Calculated properties

Ca₂HgF₆ (space group Immm), under biaxial strain of -2.4% in the (001) plane by HSE06+BSE → exciton binding energy (lowest direct state) 1.690 eV, refractive index at 589 nm including excitonic effects 1.657
Sr4GeTeI2 (space group P2/m), +1.5% uniaxial strain along [100] by HISS → computed smallest direct gap 0.772 eV, total energy per atom referenced to zero strain 1.060 meV atom⁻¹, longitudinal stress in uniaxial tension (+) or compression (−) 0.579 GPa
HgZn5Se6 (space group C222) by GGA-PBEsol → transverse acoustic velocity vT in polycrystalline form 2.072 km s⁻¹, θD from elastic constants 241.8 K
ScAuO2 (space group P63/mmc), +1% biaxial strain in the (0001) plane by DFT-LDA → computed smallest direct gap 1.909 eV
MgCd2HgTe4 (space group P-42m), at 4 GPa by HSE06 hybrid DFT → (V − V0)/V0 -8.098 %
LuCuSe₂ (space group C2/m) by DFT-LDA → volume 20.5 Å3/atom
ZnIn₂GeO₆ (space group R3̄), keeping the ZnIn₂SiO₆ lattice by SCAN+rVV10 → computed energy band gap 2.05 eV
TaRhCoZn (space group I4̄m2), at p = 10 GPa by HSE06 hybrid DFT → computed energy band gap 0.00 eV
RbZn2BO3Cl2 (space group R32), at 3 GPa by r2SCAN meta-GGA → computed energy band gap 4.53 eV [experiment: RbZn2BO3Cl2 (R32) at ambient pressure: optical gap 6.25 eV (UV absorption edge)]
NbS (niobium monosulfide) (space group P6̄m2) by GGA-PBEsol → θD from elastic constants 532.0 K
ZnAsTe (space group Pmn2₁), keeping the CoAsTe lattice by GGA-PBEsol → D(E) averaged from about 0.2 eV below to about 0.2 eV above EF 0.384 states/eV per atom, free-carrier plasma energy averaged over all directions 5.835 eV, direction-averaged ρλ 12.24 10⁻¹⁶ Ω m²
In₄PSb₃ (space group R3m), under biaxial strain of -3% in the (0001) plane by OFR2 → D(E) averaged from about 0.2 eV below to about 0.2 eV above EF 0.041 states/eV per atom
Mg₂CdHgZn₂Te₆ (space group P2), under biaxial strain of +2.4% in the (001) plane by r²SCAN-L → computed smallest direct gap 0.770 eV
SbSeCl (space group P63mc) by DFT-LDA → volume 26.2 Å3/atom
Ca₄Cu₄SbAs₃ (space group I4mm), at p = 20 GPa by HSE06 hybrid DFT → volume 16.8 Å3/atom
AuCuIn2Te4 (space group I-42m) by r²SCAN+SOC → volume 31.7 Å3/atom